Within GW (G₀W₀@PBE), ordered Mg₀.₅Zn₀.₅Se (P3m1) (-1.5% isotropic strain within the (0001) plane) is found to have a calculated electronic band gap of 2.9 eV.

YScInN3 (I4mm) was studied in PW91, where its average electron effective mass equals 0.29 m0.

Al2PSb (P3m1) (at 1 GPa) was studied in PET-MAD-S 1.6 (machine-learned potential), where its mean κ_lat (T = 300 K) equals 31.49 W m-1 K-1, its κ_L (⊥ c, 300 K) equals 34.69 W m-1 K-1, its lattice thermal conductivity in the c direction at 300 K equals 25.09 W m-1 K-1 and its average κ_L at 300 K (isotopically pure) equals 32.04 W m-1 K-1.

rock salt YS (Fm3̄m) was studied in PET-OMat-S (machine-learned potential), where its mean atomic volume equals 21 Å3/atom. Measurements on it find a volume of 20.65 Å³/atom (diffraction).

CsKH2 (P4/mmm) was studied in PBEsol, where its polycrystalline transverse sound velocity equals 1.788 km/s and its Debye temperature from elastic constants equals 195.8 K.

Within PBEsol, ordered CdS₀.₅Se₀.₅ (P4̄m2) (-0.8% isotropic strain within the (001) plane) is found to have a B_0 of 58 GPa.

rock salt BaS (Fm3̄m) was studied in HSE06, where its calculated electronic band gap equals 3.1 eV. In experiments on it, the band gap is 3.78 eV (rock salt, indirect).

Within WC, rock salt ScAs is found to have an electronic DOS in a window of about ±0.2 eV centered on the Fermi energy of 0.136 states/eV per atom, a free-carrier plasma energy averaged over all directions of 3.115 eV and a (ρλ)_avg over directions of 37.38 10⁻¹⁶ Ω m².

Within LDA, CaNi₂Ge₂ (I4/mmm) is found to have a formation enthalpy of -0.6 eV/atom.

D022 VAl3 (I4/mmm) was studied in MACE-MPA-0 (machine-learned potential) (remark: without LO-TO splitting), where its highest optical phonon frequency at Γ equals 330 cm-1.

Within AM05, face-centered tetragonal In (+3% uniaxial strain parallel to [100]) is found to have a mean atomic volume of 26 Å3/atom. Experimentally, unstrained In (I4/mmm) has a volume of 26.02 Å³/atom (diffraction).

Al₃NP₂ (Imm2) was studied in PBEsol, where its formation enthalpy equals -0.7 eV/atom.